DFT results

CuPt-ordered GaAs₀.₅Sb₀.₅ (space group R3m) | r2SCAN | volume: 25.8 Å³/atom
β-CsSiH₃ | SCAN+rVV10 | volume: 20.3 Å³/atom
Be₃HgTe₄ (space group P-43m) | SCAN+rVV10 | volume: 24.9 Å³/atom
Ge₂As₂Te₅ (space group P-3m1), -2.25% [11-20] uniaxial strain | rVV10 | volume: 28.8 Å³/atom
Ta₇Mo (space group Cmmm) | r2SCAN+rVV10 | volume: 17.5 Å³/atom
ZrPd₂Zn₃ (space group P4mm) | MACE-MPA-0 (machine-learned potential) | volume: 15.9 Å³/atom
Y₂AuZn (space group P4/mmm) | r2SCAN | volume: 22.8 Å³/atom
Zr4Rh4AsP3 (space group P-43m) | LDA | volume: 17.2 Å³/atom
ordered BaCdSi₀.₂₅Ge₀.₇₅ (space group I4mm) | HISS+SOC | volume: 28.8 Å³/atom
Mg₂Ni₃In (space group R-3m) | PBEsol | volume: 14.9 Å³/atom
GaSeF (space group R3m), external pressure of 6 GPa | r2SCAN+D3(BJ) | volume: 18.6 Å³/atom
Ga2S5 (space group C2/m) | rVV10 | volume: 22.0 Å³/atom
Sc3Ga4Si2 (space group P-62m) | PET-MAD-S 1.6 (machine-learned potential) | volume: 17.5 Å³/atom
gold (Au) (space group Fm-3m) | PBEsol | volume: 17.0 Å³/atom; vs experiment: volume = 16.88 Å³/atom (293 K, diffraction)
Mg₃Pt₂Cu (space group P4/mmm) | HSE06 | volume: 15.6 Å³/atom
NdFeSi₃ (space group I4mm) | PBEsol | volume: 15.7 Å³/atom